First-principles data

| formula | space group | system | functional | remark | result | observed |
|---|---|---|---|---|---|---|
| Ti₂InN | P6₃/mmc, No. 194 | - | LDA | - | density of states within about 0.2 eV of the Fermi energy 0.556 states/eV per atom | - |
| ordered In₀.₄Ga₀.₂Al₀.₄P | R3m, No. 160 | -1% isotropic strain within the (10-10) plane | PBEsol | - | average volume per atom 22.0 Å³ per atom | - |
| CrSnO₃ | R3, No. 146 | - | PBEsol | not the ground state | density of states within about 0.2 eV of the Fermi energy 0.471 states/eV per atom; largest atomic spin magnetic moment 2.339 μB | - |
| W₃Mn | Pm-3n, No. 223 | - | MACE-MPA-0 (machine-learned potential) | - | polycrystalline longitudinal sound velocity 3.681 km s⁻¹; speed of sound (shear waves, polycrystal) 2.158 km s⁻¹; Debye temperature from elastic constants 289.9 K | - |
| alpha-NiS | - | +3.6% isotropic strain within the (0001) plane | AM05 | without LO-TO splitting | highest-frequency Γ mode without LO–TO splitting 272 cm-1 | unstrained NiS (R3m): highest zone-centre phonon 370 cm⁻¹ (Raman) |
| Mg₃SeTe₂ | Imm2, No. 44 | ε_[100] = +3%, uniaxial | PBEsol | - | total energy per atom referenced to zero strain 2.903 meV per atom; applied uniaxial stress (σ > 0 for tension) 1.000 GPa | - |
| PbSnO3 | Pm-3m | on the lattice of PbTiO3 | PBEsol | - | G_Hill 116.8 GPa; VRH-averaged elastic modulus E 305.5 GPa; elastic stiffness coefficient c11 475.1 GPa; elastic stiffness coefficient c12 160.6 GPa; elastic stiffness coefficient c44 95.52 GPa | - |
| ordered Hf₀.₂₅Ti₀.₇₅O₂ | Cm, No. 8 | +6.75% [100]/[010] shear strain | HSE06 | - | theoretical band gap 4.48 eV | - |
| Ta₃V₃B₈ | Cm, No. 8 | -1.2% isotropic strain within the (001) plane | r2SCAN | - | longest Ta–neighbour distance in the first coordination sphere 2.443 Å; strain perpendicular to the (001) plane 0.774 % | - |
| InBNSb | Cm, No. 8 | at 1.5 GPa | PBE+D3(BJ) | - | longest In–neighbour distance in the first coordination sphere 2.366 Å; ΔV/V -4.282 % | - |
| Li2CdPb | Fm-3m | - | PBEsol | - | average volume per atom 19.1 Å³ per atom | volume 18.71 Å³/atom (diffraction) |
| RbScPBr | R3m | - | PBE | doubtful | orientationally averaged effective hole mass (harmonic average) 1.711 mₑ | - |
| SrAl₂ZrO₆ | P4/mmm, No. 123 | - | PBE | - | formation energy -2.87 eV per atom | - |
| ordered YSc₀.₅In₀.₅N₂ | Cm, No. 8 | -1% isotropic strain within the (001) plane | r2SCAN | - | theoretical band gap 1.39 eV | - |
| InGa₄YN₆ | P3m1, No. 156 | - | rev-vdW-DF2 | - | effective mass of electrons 0.14 mₑ | - |
| cubic SrTiO₃ | - | -0.75% isotropic strain within the (111) plane | rigid-ion Morse (force field) | - | average volume per atom 11.9 Å³ per atom | unstrained SrTiO3 (Pm-3m): volume 11.91 Å³/atom (diffraction) |
| Mg3ZnO4 | R-3m | - | optB88-vdW | - | bulk modulus K 151 GPa | - |
| ZrSi | Pnma, No. 62 | same cell size and shape as IrSi | PBEsol | - | theoretical band gap 0.00 eV | unstrained ZrSi (B27, Pnma): band gap 0 eV (metallic, no gap) |
| TaW₂N₃ | I4/mmm, No. 139 | - | r2SCAN | - | ρ_calc 15.19 g/cm3; mean distance to the closest neighbouring atom 2.129 Å; lattice parameter a 2.918 Å; cell length c 15.16 Å; average nearest-neighbor distance at the 6-coordinate W site 2.203 Å | - |
| WC-type HfN | - | - | r2SCAN | - | average volume per atom 11.8 Å³ per atom | HfN (Fm-3m): volume 11.53 Å³/atom (diffraction) |
| HfO₂ | P4₂/nmc, No. 137 | - | PBE | - | average volume per atom 11.1 Å³ per atom | HfO2 (P21/c): volume 11.53 Å³/atom (diffraction) |
| W2S3Se | P-3m1 | - | GFN1-xTB (tight binding) | - | relative energy E_rel (reference: P3m1 ordering) 5.636 meV per atom | - |
| TaCrN₂ | Imm2, No. 44 | - | vdW-DF-cx | - | average volume per atom 9.4 Å³ per atom | - |
| ordered TiSi₀.₈₇₅Ge₀.₁₂₅ | P2/m, No. 10 | - | PBE | - | formation energy -0.51 eV per atom | - |
| ZnAl | Fd-3m, No. 227 | same cell size and shape as LiAl | PBEsol | - | avg. Fermi velocity vF 13.35 10⁵ m/s; direction-averaged ωp 12.09 eV; mean ρ0 × λ over crystal directions 5.301 10⁻¹⁶ Ω m² | - |
| CoCuAl₂ | Pmc2₁, No. 26 | - | PET-OMat-S (machine-learned potential) | without LO-TO splitting | highest-frequency Γ mode without LO–TO splitting 437 cm-1 | - |
| rock-salt ScSe | Fm-3m, No. 225 | - | PBEsol | - | ρ_calc 5.250 g/cm3; mean distance to the closest neighbouring atom 2.696 Å; lattice parameter a 5.392 Å; average nearest-neighbor distance at the 6-coordinate Se site 2.696 Å | a = 5.398 Å (NaCl type, 298 K) |
| CsTlCl₂ | P-3m1, No. 164 | - | PBEsol | without LO-TO splitting | highest-frequency Γ mode without LO–TO splitting 150 cm-1 | - |
| CuAlO₂ | R3m, No. 160 | - | MACE-MPA-0 (machine-learned potential) | without LO-TO splitting | highest-frequency Γ mode without LO–TO splitting 782 cm-1 | CuAlO2 (delafossite, R-3m): highest zone-centre phonon 767 cm⁻¹ (powder, Raman spectroscopy) |
| PbCaSn₂O₆ | P4/mmm, No. 123 | - | LDA | - | effective mass of electrons 0.26 mₑ | - |
| BaSr₂Hf₃O₉ | P4/mmm, No. 123 | - | PBEsol | - | ρ_calc 7.894 g/cm3; mean distance to the closest neighbouring atom 2.219 Å; lattice parameter a 4.113 Å; cell length c 12.34 Å; average nearest-neighbor distance at the 6-coordinate Hf site 2.056 Å | - |
| ScSbSe₃ | R3m, No. 160 | - | LDA | - | average volume per atom 24.0 Å³ per atom | - |